DFT results

Task: estimate the HSE06+D3(BJ) result for a 2D sheet of ThNI in P4/nmm, #129 (3 layers).
Answer: calculated band gap 3.78 eV

Q: What does GGA-PBEsol give for the (110) surface of Sc2RhZn in P4/mmm (6.8 Å film)?
A: The calculated band gap is 0.00 eV.

Q: What does HSEsol give for ScIn2GaN4 in C2/m?
A: The calculated band gap is 1.92 eV.

Task: estimate the MS-B86bl result for ZrFeOs2B2 in Cmmm, #65.
Answer: calculated band gap 0.00 eV

Task: estimate the PBEsol+DMFT result for TiVMo2N4 (11-20) in P3m1, #156 (4.2 Å film).
Answer: calculated band gap 0.00 eV

Q: What does HSE give for Y5CuIn4 (110) in P4/mmm, #123 (4.9 Å film)?
A: The calculated band gap is 0.00 eV.

Q: What does HSE06+D3 give for ReTe2 in P-1, #2?
A: The calculated band gap is 0.84 eV.

Task: estimate the r²SCAN result for a (001)-oriented film of MnAl2Ge (about 8 Å thick (on the ordered crystal's own axes), with Tl for the outermost Al).
Answer: calculated band gap 0.00 eV

Q: What does r²SCAN+rVV10 give for Sn2S3 in R-3, #148?
A: The calculated band gap is 0.74 eV.
Experimentally, Sn2S3 (Pnma) has a band gap of 1.15 eV (powder, optical measurement).

Task: estimate the HSE12 result for the (010) surface of AlCu in P21/m (8.0 Å film).
Answer: calculated band gap 0.00 eV
In the lab, bulk AlCu (body-centered orthorhombic) shows a band gap of 0 eV (metallic, no gap).

Task: estimate the GGA-PBEsol result for Ni8Sb (001) in I4/mmm, #139 (7.2 Å film).
Answer: calculated band gap 0.00 eV

Task: estimate the GGA-PBEsol result for Fe2Pd3Pt3 in Fmmm, #69 (remark: not the ground state).
Answer: calculated band gap 0.00 eV